Calculated properties

SrAl2ZrO6 in P4/mmm by HSE06@PBE → calculated VBM–CBM gap 3.65 eV
cubic AlSb, +3% biaxial strain in the (111) plane by r2SCAN+SOC → calculated VBM–CBM gap 0.84 eV [measured: unstrained AlSb (F-43m): band gap 1.6 eV]
CdZnO2 in R3m by r2SCAN → calculated VBM–CBM gap 0.37 eV
AuCu2Sn3 in Cm, +0.75% biaxial strain in the (001) plane by r2SCAN → calculated VBM–CBM gap 0.00 eV
InAlP2 in P-4m2, -0.5% biaxial strain in the (001) plane by PBEsol0 → calculated VBM–CBM gap 2.84 eV [measured: Al0.5In0.5P (alloy, F-43m): smallest direct gap 2.69 eV (film, 5 K)]
TaO2F in P42/mmc, +1.5% biaxial strain in the (001) plane by HSE06@PBE → calculated VBM–CBM gap 3.80 eV [measured: unstrained TaO2F (perovskite-type with empty A site, Pm-3m): band gap 4.1 eV (powder, diffuse reflectance)]
Sc2InAlN4 in P4/mmm, on the lattice of Sc2GaAlN4 by GW (G0W0@PBE) → calculated VBM–CBM gap 1.72 eV
Pb4ZnSe5 in I4/mmm, on the lattice of Pb4SnSe5 by PBEsol → calculated VBM–CBM gap 0.44 eV
MgZn2O3 in P3m1, P3m1 order with 17% unlike pairs by PBE0 → calculated VBM–CBM gap 3.52 eV [measured: MgZn2O3 (alloy, P63mc): band gap 3.99 eV (film, optical transmission)]
Cd7ZnS8 in P3m1, on the lattice of Cd7ZnSe8 by PBE+D3(BJ) → calculated VBM–CBM gap 0.90 eV
cubic AgTaO3 by HSE06@PBE → calculated VBM–CBM gap 3.31 eV
InGaAlP3 in Imm2 by PBE → calculated VBM–CBM gap 1.52 eV
MnC2O6 in P21/c, -1.2% biaxial strain in the (001) plane by PBE+D3(BJ) → calculated VBM–CBM gap 1.66 eV
ZnSiN2 in P3m1, +1.5% biaxial strain in the (0001) plane by GW (G0W0@PBE) → calculated VBM–CBM gap 1.34 eV
LaLuAl2O6 in R32, +3% biaxial strain in the (0001) plane by WC → calculated VBM–CBM gap 4.56 eV
InGaS2, sheet, -3% biaxial strain in its plane by HSE06@PBE → calculated VBM–CBM gap 3.13 eV
HfTiO4 in P-421m, +1% uniaxial strain along [100], other dimensions held by PBEsol → calculated VBM–CBM gap 2.26 eV [measured: HfTiO4 (orthorhombic, Pbcn): optical gap 3.42 eV (nanostructure, nanocrystalline sputtered film, allowed indirect transition, optical transmission)]
Pd8In3Sn in P-6m2, at 12 GPa by PBE → calculated VBM–CBM gap 0.00 eV
TiMo3Se4Te4, two-dimensional structure by HSE06 → calculated VBM–CBM gap 0.00 eV
baddeleyite-type TiO2 in P21/c by PBEsol → calculated VBM–CBM gap 2.22 eV [measured: TiO2 (anatase, I41/amd): band gap 3.2 eV (bulk value)]
Na2H2OS in Pm by HSE06 → calculated VBM–CBM gap 4.39 eV
rock-salt LaAs in Fm-3m, at 4 GPa by r2SCAN → calculated VBM–CBM gap 0.00 eV
GaBP2 in P3m1, -0.5% biaxial strain in the (0001) plane by rSCAN → calculated VBM–CBM gap 0.48 eV
MgZnO2 in R-3m by GW (G0W0@PBEsol) → calculated VBM–CBM gap 4.56 eV [measured: MgZnO2 (alloy, P63mc): band gap 4.5 eV (film)]
SnSi4Ge11 in Pm, +2% biaxial strain in the (010) plane, other dimensions held by r2SCAN (remark: doubtful: the gap is so narrow that the bands may be crossed or inverted) → calculated VBM–CBM gap 0.04 eV
NiCo2PtAl2 in P-4m2 by PBEsol → calculated VBM–CBM gap 0.00 eV
LiNi3Cu3Sn in Amm2 by PBEsol → calculated VBM–CBM gap 0.00 eV
SnMgO2 in P4mm by RPBE+D3 → calculated VBM–CBM gap 1.43 eV
cubic perovskite BaZrO3 by HSE06 → calculated VBM–CBM gap 4.50 eV [measured: band gap 4.97 eV (powder, 295 K, diffuse reflectance)]
Hf3SiO8 in C2/m by r2SCAN → calculated VBM–CBM gap 3.37 eV
Zr2CO in Imma by PBE → calculated VBM–CBM gap 0.00 eV
TaNbV2N4 in Pmm2 by PW91 → calculated VBM–CBM gap 0.00 eV